DFT results

At the PET-OMat-S (machine-learned potential) level, Al₂HgLiPd₄ [R3̄m] shows a formation energy per atom of -0.63 eV atom⁻¹.
At the GGA-PBEsol level, sinoite (disilicon dinitride oxide) (remark: doubtful: it includes the strain energy of another functional's geometry) shows a formation energy per atom of -1.67 eV atom⁻¹. Measurements on it find a formation enthalpy of -1.84 eV/atom (powder, 298.15 K, Knudsen-cell mass spectrometry).
At the MACE-MPA-0 (machine-learned potential) level, GaIn₂Sb₃ [C222] shows a formation energy per atom of -0.13 eV atom⁻¹.
According to PET-OMat-S+D3(BJ) (machine-learned potential), Ga2SeS [P3m1] has a formation energy per atom of -0.63 eV atom⁻¹.
According to GGA-PBE, GeO₈Ti₃ [Cmmm] has a formation energy per atom of -2.66 eV atom⁻¹.
At the PET-MAD-S 1.6 (machine-learned potential) level, ordered Ga₀.₅Al₀.₅N [R3m] shows a formation energy per atom of -1.15 eV atom⁻¹.
At the PET-OMat-S (machine-learned potential) level, AsBiGe₂Te₅ [P3m1] (remark: doubtful: it includes the strain energy of another functional's geometry) shows a formation energy per atom of -0.10 eV atom⁻¹.
According to GGA-PBEsol, AsCa₄OSb [I4mm] has a formation energy per atom of -1.72 eV atom⁻¹.